According to GGA-PBE, a (0001) film of Fe (about 10 Å thick, with copper in place of the outermost iron) (remark: doubtful) has an E_vac − E_F of 4.98 eV.
At the GGA-PBEsol level, the (001) Pt3Au surface (space group C2/c, monoclinic) (film 9.1 angstroms in thickness) shows an E_vac − E_F of 5.72 eV.
According to GGA-PBEsol, Si on the Sb site (Si_Sb) in a sheet of BiSbTe3 (in-plane strain ε_xx = ε_yy = +0.8%, 25% Si) has an E_vac − E_F of 4.97 eV.
At the GGA-PBE level, the (001) WMo2Si6 surface (space group C222, orthorhombic) (film 13.2 angstroms in thickness) shows an E_vac − E_F of 4.16 eV.
According to r²SCAN, a (10-11) film of Ti2O (about 11 Å thick, with nickel in place of the outermost titanium) has an E_vac − E_F of 4.24 eV.
Experimentally, NiAl (Pm-3m) has a work function of 4.8 eV (single crystal, (110) face). At the GGA-PBEsol level, the (11-20) surface of NiAl (space group R-3m) (5.4 Å film) shows an E_vac − E_F of 4.35 eV.
At the LDA level, a sheet of TiOBr (space group Pmmn, orthorhombic) (2L) shows an E_vac − E_F of 5.15 eV.
In experiments on TiN (Fm-3m), the work function is 4.5 eV (approximate value). According to GGA-PBEsol, the (001) delta-TiN surface (film 10.5 angstroms in thickness) has an E_vac − E_F of 2.95 eV.
According to GGA-PBEsol, the (100) AgCu2Sn2 surface (space group C2/m, monoclinic) (film 11.6 angstroms in thickness) has an E_vac − E_F of 4.48 eV.
According to GGA-PBEsol, a (11-20) film of AgAl3 (about 10 Å thick, with magnesium in place of the outermost silver) has an E_vac − E_F of 3.80 eV.
At the GGA-PBEsol level, the (001) FeCo4 surface (space group C2/m, monoclinic) (film 10.5 angstroms in thickness) shows an E_vac − E_F of 4.66 eV.
Measurements on Mn (I-43m) find a work function of 3.76 eV (photoelectric). At the RPBE level, the (111) Mn surface (space group Fm-3m, cubic) (film 10.1 angstroms in thickness) (remark: doubtful) shows an E_vac − E_F of 4.73 eV.
At the GGA-PBE level, the (100) HfNi2Si2 surface (space group I4/mmm, tetragonal) (film 7.5 angstroms in thickness) shows an E_vac − E_F of 4.67 eV.
According to GGA-PBEsol, the (11-20) NbAlMo surface (space group P3m1, trigonal) (film 11.3 angstroms in thickness) has an E_vac − E_F of 4.49 eV.
According to GGA-PBE, the (100) IrPtO4 surface (space group P-421m, tetragonal) (film 6.9 angstroms in thickness) has an E_vac − E_F of 6.64 eV.
According to GGA-PBEsol, the (010) WTiO4 surface (space group Cmmm, orthorhombic) (film 10.3 angstroms in thickness) has an E_vac − E_F of 4.70 eV.